With DFT-HSE06, we obtain for Na substituting for Hg in tiemannite (mercury(II) selenide) (1 out of 16) a computed electronic gap between occupied and empty levels of 0.000 eV. Experiment gives undoped Zn3V2O8 (Cmce) a band gap of 2.96 eV (powder, UV-vis absorption edge with integrating sphere). With DSH, we obtain for Te substituting for vanadium in alpha-trizinc divanadate (1 out of 4) a computed largest energy gap near the Fermi level of 2.730 eV, a computed electronic gap between occupied and empty levels of 2.730 eV, a total magnetic moment per cell of 1 Bohr magnetons and a maximum local spin moment of 0.392 Bohr magnetons. Calculations on tetragonal AuPt5V4 (110) [P4/mmm] (7.6 Å slab) with r²SCAN+SOC yield a workfunction of 4.9 eV. With DFT-r2SCAN, we obtain for the (001) surface of Y2Al [Pnma] (9.4 Å film) a workfunction of 3.5 eV. Calculations on orthorhombic Sc5Si2As [Fmmm] with DFT-r2SCAN yield a unit-cell parameter a of 10.04 Å, a unit cell dimension b of 10.04 Å and a c-axis lattice parameter of 12.40 Å. With vdW-DF3-opt2, we obtain for rhombohedral GaPdO2 (11-20) [R-3m] (7.3 Å slab) a density of electronic states g(E) within roughly 0.2 eV on either side of the Fermi level of 0.176 states/eV per atom. With vdW-DF-C09, we obtain for Y2CoAl4Ge2 [I4/mmm] a density of electronic states g(E) within roughly 0.2 eV on either side of the Fermi level of 0.245 states/eV per atom. Calculations on tetragonal CuPt5 [P4/mmm] with DFT-HSE06 yield a density of electronic states g(E) within roughly 0.2 eV on either side of the Fermi level of 1.026 states/eV per atom. With DFT-r2SCAN, we obtain for orthorhombic BeCsBr3 (010) [Cmc21] (7.1 Å slab) a computed minimum direct band gap of 5.564 eV. With DFT-r2SCAN, we obtain for neutral antisite Ta on the Zn sublattice in tetragonal Al2ZnTa [P4/mmm] (supercell of 32 atoms) an average nearest-neighbor outward relaxation at the defect site of 0.000 Å and a max. displacement of host atoms of 0.037 Å. Calculations on monoclinic Zn3CdS3Se [Cm] with MS-PBEl (remark: doubtful: it includes the strain energy of another functional's geometry) yield a formation energy per atom of -0.7 eV/atom. Calculations on Br substituting for Se (next to 3 Mg and 3 Pb) in MgPbSe2 [C2/m] (1 in 16) with DFT-r2SCAN (remark: doubtful) yield a substitution energy of 0.4 eV. Calculations on SnGe5Se3Te2S [Cm] with optB86b-vdW (remark: doubtful: it includes the strain energy of another functional's geometry) yield an energy of mixing ΔE_mix (reference states: SnGe5Se3Te3 and SnGe5Se3S3, both in space group Cm) of 7.766 meV/atom. With r²SCAN+rVV10, we obtain for Zr5C2N3 [I4/mmm] a density of electronic states g(E) within roughly 0.4 eV on either side of the Fermi level of 0.258 states/eV per atom. Calculations on trigonal Zn2PtY3 (11-20) [P-3m1] (9.8 Å slab) with r²SCAN+SOC yield a surface energy of 1.1 J m-2. With DFT-HSE06, we obtain for orthorhombic Ga4CuAu3Sr2 [C222] a density of electronic states g(E) within roughly 0.4 eV on either side of the Fermi level of 0.387 states/eV per atom. With DFT-PBEsol, we obtain for rhombohedral ZnCo3 (11-20) [R-3m] (3.8 Å slab) a mean nearest-neighbor separation of 2.333 Å, a film thickness t from the outermost nuclear positions of 2.719 Å and a min. internuclear distance of 2.207 Å. With DFT-r2SCAN, we obtain for monoclinic Zn4CdS4Te [C2] a unit-cell parameter a of 5.630 Å, a unit cell dimension b of 28.13 Å, a c-axis lattice parameter of 3.961 Å, a calculated density of 4.699 g cm⁻³, a mean nearest-neighbor separation of 2.399 Å and an average distance d_avg from S to the 4 nearest atoms of 2.384 Å. With AM05+U, we obtain for Pb substituting for Tl in tetragonal VTlCs2Se4 [I-42m] (1 out of 4) a total magnetic moment per cell of 1.001 Bohr magnetons and a maximum local spin moment of 1.048 Bohr magnetons. With evGW0@r²SCAN, we obtain for a neutral Te vacancy defect (site 6 of 6) in triclinic ZnHgTe2 [P1] (supercell of 24 atoms) a computed largest energy gap near the Fermi level of 1.565 eV and a computed electronic gap between occupied and empty levels of 1.565 eV. With DFT-PBEsol, we obtain for tetragonal GaLa5Se4 [I4/m] a compression modulus of 70 GPa. Calculations on a neutral As vacancy defect (site 2 of 2) in orthorhombic Ga4NAs3 [Amm2] (32-atom simulation cell, with respect to the elemental phases) with DFT (LDA) (remark: doubtful: it includes the strain energy of another functional's geometry) yield a defect formation enthalpy ΔH_f of 1.7 eV. Calculations on hexagonal SnSiO4 [P63] with r²SCAN-L yield an orientationally averaged effective hole mass (harmonic average) of 3.093 m₀. With DFT-PBEsol, we obtain for Mg3ScNi4 [P4/mmm] (remark: without LO-TO splitting) a highest Γ-point phonon frequency of 340 1/cm. With DFT (LDA), we obtain for orthorhombic Pb2U (100) [Cmmm] (9.0 Å slab) a density of electronic states g(E) within roughly 0.2 eV on either side of the Fermi level of 1.987 states/eV per atom, a spin polarization P close to the Fermi level of 7.20 % and a maximum local spin moment of 0.740 Bohr magnetons. Calculations on monoclinic ZnMgSi2O6 (001) [C2/c] (9.9 Å slab) with r²SCAN+rVV10 yield an EA of 3.8 eV. With rVV10, we obtain for monoclinic Mo3W2S9Se [Cm] a formation energy per atom of -0.9 eV/atom. With HISS, we obtain for rhombohedral Zn2Hg2CdSe5 (11-20) [R3m] (6.3 Å slab) a computed VBM–CBM gap of 2.4 eV. Calculations on orthorhombic HgCd2Te3 (100) [Imm2] (9.2 Å slab) with Stillinger-Weber (force field) yield a surface energy of 0.5 J m-2. Calculations on IrZn8 [I4/mmm] with vdW-DF-cx yield a density of electronic states g(E) within roughly 0.2 eV on either side of the Fermi level of 0.288 states/eV per atom. Calculations on cubic CrTiSr2O6 [Fm-3m] with DFT-r2SCAN yield a density of electronic states g(E) within roughly 0.4 eV on either side of the Fermi level of 0.293 states/eV per atom, a spin polarization P close to the Fermi level of 99.79 % and a maximum local spin moment of 2.007 Bohr magnetons. With DFT-r2SCAN, we obtain for CdZn2S2Te [Imm2] a unit-cell parameter a of 4.046 Å, a unit cell dimension b of 12.45 Å and a c-axis lattice parameter of 5.726 Å.